DFT results

CaCu5-type Pt<sub>5</sub>Sr (in the CaPt<sub>5</sub> lattice) was studied in GGA-PBEsol, where its computed energy band gap equals 0.00 eV.

cubic barium zirconate [Pm-3m, #221] (biaxially strained by +2.4% in the (110) plane) was studied in GW (G0W0@PBE), where its computed energy band gap equals 4.27 eV. Experiment gives unstrained BaZrO3 (Pm-3m) a band gap of 4.97 eV (powder, 295 K, diffuse reflectance).

WSnO<sub>5</sub> [Cc, #9] (-2% strain applied along the [010] axis) was studied in HSE06@PBE, where its computed energy band gap equals 3.43 eV.

Pb<sub>2</sub>Sn<sub>2</sub>Se<sub>3</sub>Te [P4/mmm, #123] was studied in HSE, where its computed energy band gap equals 0.00 eV.

ZnHgSSe [P3m1, #156] was studied in HSE, where its computed energy band gap equals 0.85 eV.

Within GW (G0W0@PBEsol), GeSnO4 [Cmmm] is found to have a computed energy band gap of 2.67 eV.

Within GGA-PBEsol, WNa<sub>2</sub>F<sub>4</sub>Cl<sub>2</sub> [P4/mmm, #123] is found to have a computed energy band gap of 0.00 eV.

NaLi2S3 [Amm2] was studied in WC, where its computed energy band gap equals 0.17 eV.